At the vdW-DF-cx level, K3NbO8 [I-42m] shows a volume of 15 Å³ per atom.

At the PW91 level, CuAu-type NaBi shows a volume of 29 Å³ per atom.

According to MACE-MPA-0 (machine-learned potential), LaAl2B (lanthanum aluminum boride) [P6_222] has a volume of 19 Å³ per atom.

At the TPSS level, GeSi2N4 [R3m] (at 8 GPa) shows a volume of 9 Å³ per atom.

At the PET-OMAD-S (machine-learned potential) level, the Ag-Cu-In compound Ag2CuIn [P3m1] (2 GPa) shows a volume of 17 Å³ per atom.

At the PET-OMAD-S+D3(BJ) (machine-learned potential) level, MgZnO2 (magnesium zinc oxide) [P3m1] (ε_biax = -1% in the (10-10) plane) shows a volume of 12 Å³ per atom.

According to DFT (LDA), wurtzite CuI [P63mc] (+1.6% uniaxial strain along [0001]) has a volume of 26 Å³ per atom. In the lab, unstrained CuI (P63mc) shows a volume of 28.51 Å³/atom (diffraction).

At the rev-vdW-DF2 level, the La-Y-Rh-Ga compound LaYRh6Ga4 [P6/mmm] shows a volume of 17 Å³ per atom.

According to PET-OMAD-S (machine-learned potential), In3Ga5Sb8 (indium gallium antimonide) [Pm] (under uniaxial strain of +1% in the [001] direction) has a volume of 31 Å³ per atom.

At the Stillinger-Weber (force field) level, CdHgTe2 (cadmium mercury telluride) [P3m1] shows a volume of 34 Å³ per atom.

At the PET-MAD-S 1.6 (machine-learned potential) level, Pb5SSeTe3 [I4mm] (under uniaxial strain of -0.8% in the [001] direction) shows a volume of 32 Å³ per atom.

According to DFT (LDA), BaPbHf2O6 (barium lead hafnium oxide) [Amm2] has a volume of 14 Å³ per atom.

According to PET-OMat-S (machine-learned potential), ZrSi5N8 [Pm] has a volume of 12 Å³ per atom.

At the DFT (PBE) level, NiS [F-43m] shows a volume of 16 Å³ per atom. In experiments on NiS (R3m), the volume is 13.96 Å³/atom (diffraction).

At the SCC-DFTB (tight binding) level, open-framework Si (Si24) [Cmcm] (-3.6% uniaxial strain along [010]) shows a volume of 22 Å³ per atom. In the lab, unstrained Si (Fd-3m) shows a volume of 20.02 Å³/atom (298 K, diffraction).

According to DFT (LDA), Sr2TiBiO6 (strontium titanium bismuth oxide) [P4/mmm] has a volume of 13 Å³ per atom.

According to DFT (r2SCAN), Ba2PbSn3O9 (barium lead tin oxide) [P4/mmm] (5 GPa) has a volume of 14 Å³ per atom.

At the PET-MAD-S 1.6+D3(BJ) (machine-learned potential) level, ScInAlN3 (scandium indium aluminum nitride) [Cm] (Cm-ordered, unlike-pair fraction 57%) shows a volume of 13 Å³ per atom.

At the PBE+D3(BJ) level, MoVS2Te2 [P3m1] (+1.5% uniaxial strain along [1-100]) shows a volume of 21 Å³ per atom.

According to LAK, the Ru-Ir-Ni compound Ru2IrNi [P2/m] has a volume of 14 Å³ per atom.

At the DFT (PBEsol) level, the Co-Fe compound CoFe [Cm] (under uniaxial strain of +1.6% in the [100] direction) shows a volume of 11 Å³ per atom. In the lab, unstrained CoFe (Pm-3m) shows a volume of 11.66 Å³/atom (diffraction).

According to DFT (LDA), diamond cubic Sn has a volume of 34 Å³ per atom. Experiment gives it a volume of 34.19 Å³/atom (diffraction).

According to PBE+D3(BJ), 21R-ZnS [R3m] has a volume of 20 Å³ per atom. When ZnS (10-layer polytype, P63mc) is measured, the volume is 19.76 Å³/atom (diffraction).

According to PET-OMat-S (machine-learned potential), Nb3Zr2N5 (niobium zirconium nitride) [R-3m] has a volume of 11 Å³ per atom.

At the PET-MAD-S 1.6 (machine-learned potential) level, ReWMo2O12 (rhenium tungsten molybdenum oxide) [Imm2] shows a volume of 14 Å³ per atom.

According to DFT (r2SCAN), hexagonal YFeO3 [P6_3/mmc] (FM) has a volume of 13 Å³ per atom. Experimentally, YFeO3 (Pnma) has a volume of 11.19 Å³/atom (diffraction).

At the MACE-MPA-0 (machine-learned potential) level, InCu3O2 (indium copper oxide) [Cmme] shows a volume of 16 Å³ per atom.

According to SevenNet-l3i5 (machine-learned potential), the Mo-Fe-Al compound MoFe2Al [I4/mmm] (ε_biax = -3% in the (001) plane) has a volume of 12 Å³ per atom.

At the MACE-MPA-0 (machine-learned potential) level, LaPd2Sb2 (lanthanum palladium antimonide) [P4/nmm] (ε_biax = -1% in the (100) plane) shows a volume of 23 Å³ per atom.

At the DFT (PBEsol) level, HfCo6Ge4Si2 [P-6m2] (ε_biax = -2% in the (11-20) plane) shows a volume of 12 Å³ per atom.

At the PET-MAD-S 1.6 (machine-learned potential) level, SiGe [P2/c] (ε_biax = +3% in the (001) plane) shows a volume of 18 Å³ per atom.

According to MS2, cubic PbHfO3 has a volume of 14 Å³ per atom. In experiments on PbHfO3 (Pbam), the volume is 14.10 Å³/atom (100 K, diffraction).